When Nb₅Mn₃ (space group P4/mmm) is calculated with SCAN+rVV10, the DOS within ~0.2 eV of E_F is 0.472 states/eV per atom.
We ran MS-B86bl on Zr₄NO (space group I4₁md) and found that its calculated band-gap energy is 0.0 eV.
We ran r2SCAN on ordered Sn₀.₅₆₂₅Si₀.₄₃₇₅ (space group P3m1) (ε_biax = -0.75% in the (0001) plane) and found that its volume is 28 Å³/atom.
We ran LDA on C₁₂H₁₀CuN₁₂ (space group P-1) (ε_biax = +1.5% in the (001) plane) and found that its maximum local spin moment is 0.549 μ_B.
We ran HSE06+D3 on CClF₃ (R-13) (space group Cmc2₁) (P = 1.5 GPa) (remark: doubtful: two programs disagree under rVV10) and found that its lattice parameter a is 6.888 angstrom, its b lattice parameter is 9.294 angstrom, its minimum distance from C to its nearest neighbors is 1.332 angstrom, its d_max from C to its first coordination shell is 1.333 angstrom and its (V − V_0)/V_0 is -13.42 %.
When BaSrCa4P2Bi2 (space group P4mm) (P4mm order with 0% unlike pairs) is calculated with PBEsol+D3 (remark: doubtful: it includes the strain energy of another functional's geometry), the energy relative to the I4mm ordering is -3.422 meV atom⁻¹.
When Cu3SbSe4 (space group Pmm2) is calculated with BLYP (remark: doubtful: it includes the strain energy of another functional's geometry), the energy relative to the I-42m ordering is 42.98 meV atom⁻¹.
We ran SevenNet-0 (machine-learned potential) on CaCuCl₆ (space group R-3) (remark: without LO-TO splitting) and found that its maximum zone-center phonon frequency (no LO-TO splitting) is 308 cm-1.
We ran WC on HfMnCoPt (space group Pmmm) and found that its DOS within ~0.2 eV of E_F is 0.625 states/eV per atom, its ⟨v_F⟩ is 3.648 10⁵ m/s, its electron spin polarization in an energy window around E_F is -63.55 % and its maximum local spin moment is 3.082 μ_B.
When Pt₆ZnSb (space group P4/mmm) is calculated with LDA (VWN), the DOS within ~0.2 eV of E_F is 0.542 states/eV per atom.
When scandium orthoaluminate perovskite is calculated with SCAN, the calculated band-gap energy is 5.2 eV.
We ran PET-MAD-S 1.6 (machine-learned potential) on GaAl4N5 (space group I4/m) and found that its formation energy from the elements is -1.2 eV per atom.
When Co3Pd2Ni (space group Imma) is calculated with PBEsol (remark: doubtful: it relaxed to a cell whose proportions differ from the given one's by over 8%), the total magnetic moment per atom is 1.1 Bohr magnetons per atom.
When wurtzite gallium(III) arsenide (space group P6₃mc) (shear strain of +1.8% between the [0001] and [1-100] directions) is calculated with v2-sregTM, the effective mass of electrons is 0.05 m_0. Experiment gives unstrained GaAs (F-43m) an electron mass of 0.067 m_e (bulk).
We ran r2SCAN on AlBiO₃ (space group P-3m1) and found that its direction-averaged hole mass m_h (harmonic mean) is 1.372 m_0.
We ran PBEsol on PbHg₂MgTe₄ (space group R3m) (remark: doubtful: the gap is so narrow that the bands may be inverted) and found that its effective mass of electrons is 0.07 m_0.
We ran HSEsol on HfRuGe (space group Ima2) and found that its DOS within ~0.4 eV of E_F is 0.254 states/eV per atom.
When Au₂InO₄ (space group I4₁/a) is calculated with r2SCAN, the ρ is 10.97 g cm⁻³, the average nearest-neighbor distance is 2.101 angstrom, the lattice parameter a is 5.856 angstrom, the lattice parameter c is 10.12 angstrom and the average distance from the Au site to its 4 nearest neighbors is 2.086 angstrom.
We ran r2SCAN on AgGaSe₂O₈ (space group C2/m) (remark: doubtful) and found that its direction-averaged hole mass m_h (harmonic mean) is 4.361 m_0.
We ran HSE06 on RuIn₃ (space group P4₂/mnm) (ε_biax = +0.75% in the (110) plane) and found that its lattice parameter a is 7.017 angstrom, its lattice parameter c is 7.320 angstrom, its ρ is 8.211 g cm⁻³, its average nearest-neighbor distance is 2.672 angstrom, its minimum distance from In to its nearest neighbors is 2.640 angstrom and its d_max from In to its first coordination shell is 2.786 angstrom. In experiments on unstrained RuIn3 (P42/mnm), a = 7.003, c = 7.247 Å (diffraction).
When GaAlBSb3 (space group Cc) (P1 order with 71% unlike pairs) is calculated with HSE06, the effective mass of electrons is 0.27 m_0.
We ran PET-OMat-S (machine-learned potential) on PtAu₂AgIn₂ (space group R3m) (remark: without LO-TO splitting) and found that its maximum zone-center phonon frequency (no LO-TO splitting) is 144 cm-1.
We ran r2SCAN+rVV10 on SbAlCl₆ (space group C2/m) and found that its effective mass of electrons is 5.22 m_0.
When RuAu₂O₅ (space group I4mm) is calculated with LDA, the DOS within ~0.2 eV of E_F is 0.299 states/eV per atom.
We ran LDA on Ta2Pd4Cu3 (space group C2/m) and found that its DOS within ~0.2 eV of E_F is 0.284 states/eV per atom.
When VCoGe (space group Pnma) (+1% biaxial strain in the (100) plane) is calculated with PBEsol, the DOS within ~0.4 eV of E_F is 0.966 states/eV per atom, the E_strained − E_unstrained is 2.688 meV atom⁻¹ and the mean in-plane stress (negative in compression) is 3.359 GPa.
We ran LAK on PbN₃Br (space group P2₁/m) (at the lattice parameters of PbN₃Cl) and found that its strong-absorption edge at α = 10 × 10⁴ cm⁻¹ is 3.528 eV, its power reflection coefficient at 589 nm is 18.99 %, its real part of the complex refractive index at 589 nm is 2.545, its k at 589 nm is 0.000, its real part of the complex refractive index at 193 nm is 1.843 and its k at 193 nm is 1.731.
When K₂BaTa₂O₇ (space group I4/mmm) (at the lattice parameters of K₂SrTa₂O₇) is calculated with DD-RSH-CAM, the calculated band-gap energy is 5.1 eV.
We ran HSE06 on NiGaF₅ (space group Immm) (at the lattice parameters of ZnGaF₅) and found that its total magnetic moment per atom is 0.3 Bohr magnetons per atom.
We ran MACE-MPA-0 (machine-learned potential) on AgCuO₂ (space group P2₁/c) and found that its volume is 12 Å³/atom. In experiments on it, the volume is 11.88 Å³/atom (diffraction).
We ran PET-OMat-S (machine-learned potential) on PdInSn (space group R3m) and found that its volume is 22 Å³/atom.
When Zr₃Ru (space group Pm-3n) is calculated with LDA, the power reflection coefficient at 589 nm is 69.54 %, the real part of the complex refractive index at 589 nm is 3.524, the k at 589 nm is 5.080, the real part of the complex refractive index at 193 nm is 1.081 and the k at 193 nm is 2.386.